Al1 Cu2 Sn1 (P-6m2, #187) / DFT (LDA) (remark: doubtful) / DOS near E_F (about ±0.2 eV): 0.296 states/eV per atom
zinc-blende germanium carbide / DFT-PBEsol / total (electronic + ionic) dielectric constant: 11
Mg2 S1 Se1 (Pmn21, #31) / DFT-PBEsol / volumetric mass density: 2.734 g/cm³ / avg. NN distance r_NN: 2.476 angstrom / cell length a: 4.116 angstrom / lattice constant b: 7.156 angstrom / lattice constant c: 6.584 angstrom / avg. NN distance at the Mg site (4 neighbors): 2.509 angstrom
Cu1 Ni1 Pt1 (F-43m, #216) / DFT-r2SCAN / frequency of the lowest Γ-point optical mode (negative values denote imaginary frequencies): 133.6 cm⁻¹
Hg2 S1 Se1 (P3m1, #156), +2.4% biaxial strain parallel to (0001), zero out-of-plane strain / MACE-MPA-0 (machine-learned potential) / ΔE vs. the undeformed cell: 9.541 meV/atom / average of the two in-plane principal stresses (tension taken as positive): 2.104 GPa
Al1 Ga1 N1 P1 (P3m1, #156) / DFT-PBEsol / E_f: -0.5 eV atom⁻¹
Hf1 Nb2 O9 Pb3 (Cmmm, #65), under biaxial strain of -3% in the (001) plane / DFT-PBEsol / cell length a: 5.593 angstrom / lattice constant b: 16.65 angstrom / lattice constant c: 4.142 angstrom / volumetric mass density: 9.729 g/cm³ / avg. NN distance r_NN: 2.141 angstrom / smallest first-neighbour distance of lead: 2.742 angstrom
monoclinic indium germanate, under uniaxial strain of +2% in the [010] direction, other dimensions fixed / DFT-PBEsol / m_h* (harmonic average over directions): 1.254 m₀ / ΔE vs. the undeformed cell: 2.389 meV/atom / σ_uniaxial (tensile > 0): 3.353 GPa
Mo1 S1 Se1, two-dimensional (2D) nanosheet / DFT (LDA) / EA: 4.2 eV
Ge1 Sn1 (P2/c, #13) / LDA+SOC (remark: doubtful: it includes the strain energy of another functional's geometry) / E_f: 0.1 eV atom⁻¹
Ba2SnTiO6 (Fm-3m) / DFT-PBEsol / frequency of the lowest Γ-point optical mode (negative values denote imaginary frequencies): 123.8 cm⁻¹ / direction-averaged optical dielectric constant: 5.332 / orientationally averaged refractive index in the long-wavelength limit: 2.309 / birefringence Δn (n_e − n_o): 0.000
Ag1 Ce1 Sn1 (P63mc, #186) / DFT-PBEsol / magnetic moment: 0.3 μ_B/atom
TaMoS3Se (P3m1), +1% uniaxial strain along [1-100] / rev-vdW-DF2 / DOS near E_F (about ±0.2 eV): 0.429 states/eV per atom / ΔE vs. the undeformed cell: 0.935 meV/atom / σ_uniaxial (tensile > 0): 1.689 GPa
Co4 Cu1 Ni3 (P-4m2, #115) / DFT-PBE / volumetric mass density: 8.953 g/cm³ / avg. NN distance r_NN: 2.476 angstrom / cell length a: 3.567 angstrom / lattice constant c: 6.928 angstrom / avg. NN distance at the Cu site (12 neighbors): 2.511 angstrom
HfZr2NbO8 (Amm2), on the lattice of HfZr2GeO8 / DFT-PBE / calculated energy gap: 0.0 eV
SiO2 (P6222), -1% biaxial strain in the (0001) plane / PBE0@PBE / calculated energy gap: 8.2 eV; vs experiment: unstrained SiO2 (amorphous, fused silica): band gap = 9.0 eV (298 K)
Cd1 Hg1 S1 Se1 (P3m1, #156), under uniaxial strain of +1.6% in the [0001] direction, other dimensions fixed / DFT-PBEsol (remark: without LO-TO splitting) / highest phonon wavenumber at q = 0 (without LO–TO splitting): 248 cm⁻¹
Se5 Te3 Ti4 (Pm, #6), keeping the Mo4Se5Te3 lattice / optB88-vdW / DOS near E_F (about ±0.4 eV): 0.632 states/eV per atom
Mg1 O4 Zn3 (Pmm2, #25), under biaxial strain of -2% in the (001) plane / DFT-PBEsol / ΔE vs. the undeformed cell: 3.174 meV/atom / average of the two in-plane principal stresses (tension taken as positive): -2.120 GPa
Mg1 Si3 (P-6m2, #187) / DFT-PBEsol / DOS near E_F (about ±0.2 eV): 0.397 states/eV per atom
Ca2 Pt1 Zn1 (Amm2, #38), under uniaxial strain of -0.8% in the [010] direction / DFT-PBE / DOS near E_F (about ±0.2 eV): 0.568 states/eV per atom / mean magnitude of the group velocity on the Fermi surface: 4.817 10⁵ m/s / ΔE vs. the undeformed cell: 0.259 meV/atom / σ_uniaxial (tensile > 0): -0.254 GPa
Ga1 In1 O3 (Cm, #8) / SevenNet-0 (machine-learned potential) / mean atomic volume: 16 Å³ per atom; vs experiment: Ga1 In1 O3 (P63/mmc): volume = 11.42 Å³/atom (diffraction)
chalcopyrite BeGeP2, under uniaxial strain of +3% in the [001] direction / DFT-PBEsol / frequency of the lowest Γ-point optical mode (negative values denote imaginary frequencies): 133.1 cm⁻¹
B1 Co1 Ni1 (Fmmm, #69) / revPBE / DOS near E_F (about ±0.2 eV): 0.851 states/eV per atom / DOS spin polarization near E_F: -26.94 % / max. atomic spin moment m_s: 0.756 μ_B